Q: What does HSE06 give for orthorhombic MgGa2SnN4 [Pmm2, #25] (-1.2% uniaxial strain along [010])?
A: The theoretical smallest direct gap is 1.777 eV, the energy relative to the unstrained structure is 1.273 meV atom⁻¹ and the uniaxial tensile stress (negative in compression) is -2.690 GPa.

Task: estimate the HSE06@PBE result for monoclinic KO3I [P21/m, #11].
Answer: theoretical band gap 4.1 eV
As measured, KO3I (P1) has an optical gap of 4.02 eV (single crystal, 298 K, optical absorption edge).

Q: What does PET-OMat-S (machine-learned potential) give for orthorhombic TiGe [Cmmm, #65] (on the lattice of TiSi)?
A: The lowest ω_opt(Γ) (< 0 if imaginary) is 115.2 1/cm.

Task: estimate the HSE06 result for wurtzite CdTe [P63mc, #186] (+3.6% shear strain between [11-20] and [1-100]).
Answer: theoretical band gap 1.5 eV
Measurements on CdTe (P63mc) find a band gap of 1.47 eV (film, UV-Vis absorption).

Task: estimate the r2SCAN result for orthorhombic Cd2La3YO8 [Amm2, #38].
Answer: theoretical smallest direct gap 1.107 eV

Task: estimate the MACE-MPA-0 (machine-learned potential) result for tetragonal Hf4Fe3Rh [P4/mmm, #123] (remark: without LO-TO splitting).
Answer: top zone-centre optical mode 225 1/cm

Q: What does r²SCAN+D3(BJ) give for trigonal HgB2C8N8 [P-3m1, #164]?
A: The average volume per atom is 16 Å³ per atom.

Q: What does r2SCAN give for orthorhombic Ir3Pd [Pmmn, #59] (on the lattice of Co3Pd)?
A: The density of states N(E) averaged over approximately EF ± 0.2 eV is 1.091 states/eV per atom, the Hill shear modulus is 233.8 GPa, the Young's modulus E in the Hill approximation is 637.2 GPa, the Poisson's ratio from the Hill-averaged bulk and shear moduli is 0.363, the polycrystalline longitudinal sound velocity is 6.745 km s⁻¹ and the transverse wave speed cT in a polycrystalline solid is 3.131 km s⁻¹.

Q: What does r2SCAN give for monoclinic PdTeO3 [P21/m, #11]?
A: The strong-absorption edge at α = 10 × 10⁴ cm⁻¹ is 2.075 eV, the reflectance (589 nm) is 25.25 %, the real refractive index (589 nm) is 2.920, the k at 589 nm is 0.510, the real refractive index (193 nm) is 1.937 and the k at 193 nm is 1.331.

Task: estimate the WC result for cubic Sn3NbN [Pm-3m, #221].
Answer: K0 107 GPa

Task: estimate the PBEsol result for tetragonal Ta2P [I4/mcm, #140].
Answer: lowest ω_opt(Γ) (< 0 if imaginary) 100.7 1/cm

Task: estimate the SOGGA result for tetragonal K2HgSiTe4 [P42/mcm, #132] (P-42m order with 0% unlike pairs).
Answer: formation energy -0.4 eV per atom

Task: estimate the HSE06 result for monoclinic BaSrTl4Te4 [P2/m, #10].
Answer: electron effective mass m* 0.40 m_e

Task: estimate the r2SCAN result for Nb2MoReTe8 [P3m1].
Answer: total magnetic moment per atom 0.2 Bohr magnetons per atom

Q: What does PBEsol give for monoclinic NbTiW4CN5 [Pm, #6]?
A: The average volume per atom is 10 Å³ per atom.

Q: What does GAM give for trigonal Zn3STe2 [P3m1, #156]?
A: The lowest ω_opt(Γ) (< 0 if imaginary) is 32.46 1/cm.